DFT results

DFT-PBE gives Tl₄CsI₅ [R3̄m, #166] an average volume per atom of 48 Å³ per atom.
DFT-PBEsol gives AcCeF₆ [P2₁/m, #11] an average volume per atom of 15 Å³ per atom.
DFT-r2SCAN gives Ag₂MgPm [Fm3̄m, #225] an average volume per atom of 22 Å³ per atom.
DFT-r2SCAN gives V₂TiB₂C [Cmmm, #65] an average volume per atom of 9 Å³ per atom.
DFT-r2SCAN gives PbCdLa₄ [P6̄m2, #187] an average volume per atom of 33 Å³ per atom.
r²SCAN+rVV10 predicts that LiCa3 [R-3m] has an average volume per atom of 38 Å³ per atom.
DFT-r2SCAN predicts that NbVF6 [P-1] has an average volume per atom of 14 Å³ per atom.
DFT-PBE gives TaOsBe2 [Fm-3m] an average volume per atom of 12 Å³ per atom.
r²SCAN+rVV10 predicts that GaNaBr₂Cl₂ [Cmcm, #63] has an average volume per atom of 28 Å³ per atom.
DFT-PBE predicts that gahnite (zinc aluminate) has an average volume per atom of 10 Å³ per atom. Experimentally, it has a volume of 9.46 Å³/atom (diffraction).
DFT-r2SCAN predicts that 4H-CrBaO₃ has an average volume per atom of 13 Å³ per atom.
DFT-PBE gives Th2Pa2U [C2/m] an average volume per atom of 27 Å³ per atom.
r²SCAN+U predicts that Fe₂OBr₄ [C2/m, #12] has an average volume per atom of 27 Å³ per atom.
rev-vdW-DF2 predicts that BiLiTe₂ [P3m1, #156] has an average volume per atom of 32 Å³ per atom.
DFT-PBE gives NiSc₅Si₄ [Cmcm, #63] an average volume per atom of 18 Å³ per atom.
DFT-PBE predicts that Ti₇O₉ [P6̄, #174] has an average volume per atom of 10 Å³ per atom.